Computed values

We ran r²SCAN on Mg1 Zn1 Zr1 [P4/nmm] and found that its density of states within about 0.2 eV of the Fermi level is 0.520 states/eV per atom, its shear modulus (Hill average) is 45.72 GPa, its Young's modulus (Hill average) is 112.7 GPa, its elastic constant C11 is 132.8 GPa, its elastic constant C12 is 31.43 GPa and its elastic constant C13 is 52.39 GPa.
We ran GGA-PBEsol on MgZnHg2SeTe3 [Aem2] (remark: doubtful: the gap is so narrow that the bands may be inverted) and found that its hole mass (harmonic mean over directions) is 0.383 m_e.
We ran HSE on Ag1 Al1 Cu2 Ni12 [P-1] and found that its calculated band gap is 0.00 eV.
When F2 H1 Li1 [R-3m] (+4.5% biaxial strain in the (11-20) plane) is calculated with rSCAN, the calculated band gap is 8.70 eV.
When Ag12CuAu [Cmmm] (-0.5% uniaxial strain along [100]) is calculated with r²SCAN, the longest distance from Au to its first shell of neighbours is 2.876 Å.
When Al2CS [I-42d] is calculated with PBEsol+D3, the formation energy is -0.63 eV/atom.
We ran GGA-PBEsol on Cr1 Ga1 [P21] (remark: doubtful: it relaxed to a cell whose proportions differ from the given one's by over 8%) and found that its net magnetic moment is 0.00 μB/atom.
We ran r²SCAN+rVV10 on Ag1 Ni2 Sc4 Zn1 [R-3m] and found that its density of states within about 0.2 eV of the Fermi level is 0.685 states/eV per atom.
When LaScAg2Cd2As4 [P3m1] (on the lattice of LaScAg2Cd2P4) is calculated with r²SCAN, the mean electron effective mass is 0.44 m_e.
When Cr2 N4 Ti1 V1 [P2/m] is calculated with r²SCAN, the formation energy is -1.18 eV/atom.
We ran GGA-PBEsol on Br1 Cl1 Sr1 [Cmmm] and found that its hole mass (harmonic mean over directions) is 2.532 m_e.
We ran MACE-MPA-0 (machine-learned potential) on Ni4 Sn3 Ti1 [I4/mmm] and found that its formation energy is -0.19 eV/atom.
When corundum-type indium(III) oxide [R-3c] is calculated with DSH, the calculated smallest direct gap is 3.533 eV. In the lab, In2O3 (cubic bixbyite, Ia-3) shows a band gap of 2.7 eV (single crystal, photoemission).
When As2 Ga2 Se3 Te3 [P2/m] is calculated with r²SCAN+D3(BJ), the mean distance from the As site to its 6 nearest neighbours is 2.753 Å.
We ran r²SCAN on In1 Sb1 Te2 [P4/mmm] and found that its density is 6.606 g/cm³ and its mean distance to the nearest neighbour is 3.120 Å.
We ran HSE on Ga2 O4 Ta1 [Imma] and found that its density of states within about 0.4 eV of the Fermi level is 0.121 states/eV per atom.
We ran MACE-MPA-0 (machine-learned potential) on Ba3 Ni2 O6 [I4/mmm] and found that its shear modulus (Hill average) is 42.71 GPa, its Young's modulus (Hill average) is 110.0 GPa, its elastic constant C11 is 129.8 GPa, its elastic constant C12 is 70.47 GPa, its elastic constant C13 is 54.30 GPa and its elastic constant C33 is 158.8 GPa.
When In2 Sb2 Se3 Te3 [Imm2] is calculated with PET-MAD-S 1.6 (machine-learned potential), the formation energy is -0.14 eV/atom.
We ran HSE06+D3 on F1 Sc1 Se1 [Pmmn] (remark: doubtful) and found that its mean electron effective mass is 4.24 m_e.
We ran LDA on Br5 Ca4 Sb1 [C2/m] and found that its calculated smallest direct gap is 1.322 eV.
We ran r²SCAN+D3(BJ) on β-acetonitrile (C2H3N) [Cmc21] (at 1 GPa) and found that its volume is 8.9 Å³/atom. Experimentally, C2H3N (Cmc21) at ambient pressure has a volume of 10.74 Å³/atom (206 K, diffraction).
We ran GGA-PBEsol on As3 Ge1 Hf2 [P-4m2] and found that its volume is 18.2 Å³/atom.
We ran rev-vdW-DF2 on C3 Ge2 Si4 Sn1 [Imm2] and found that its density of states within about 0.2 eV of the Fermi level is 0.173 states/eV per atom.
When Al3 Ga1 In1 Sb5 [Cm] (-0.8% biaxial strain in the (001) plane) is calculated with HSE, the calculated smallest direct gap is 1.399 eV.
We ran r²SCAN+rVV10 on Ag1 Al1 Rh1 Ti1 [I-4m2] (on the lattice of TiCoAgAl) and found that its density of states within about 0.2 eV of the Fermi level is 0.759 states/eV per atom and its mean Fermi velocity is 2.833 10⁵ m/s.
When Hf1 Pt2 S2 Se4 [Cm] is calculated with PET-OMat-S+D3(BJ) (machine-learned potential), the bulk modulus is 38 GPa.
When Cr1 Rh6 Ru2 [C2/m] (+1.2% biaxial strain in the (001) plane) is calculated with r²SCAN, the volume is 13.7 Å³/atom.
We ran HSE on Y2ZnHfO6 [C2/m] and found that its density is 6.833 g/cm³, its mean distance to the nearest neighbour is 2.073 Å, its lattice constant a is 9.888 Å, its lattice constant b is 5.548 Å, its lattice constant c is 5.428 Å and its β of the conventional cell is 122.3 °.
We ran GGA-PBEsol on Ge1 Mn4 Si1 V2 [I4mm] and found that its bulk modulus is 240 GPa.
When Al1 B5 N4 P2 [R3] is calculated with GGA-PBEsol, the volume is 8.8 Å³/atom.
When Pb4ZnS5 [I4] is calculated with HSE (remark: doubtful), the hole mass (harmonic mean over directions) is 0.438 m_e.
When KCuH3 [I4/mmm] (on the lattice of KAuH3) is calculated with vdW-DF2, the elastic constant C33 is 27.40 GPa, the elastic constant C44 is 6.90 GPa, the Poisson's ratio (Hill average) is 0.164, the longitudinal speed of sound in a polycrystal is 2.991 km/s, the transverse speed of sound in a polycrystal is 1.896 km/s and the elastic Debye temperature is 245.6 K.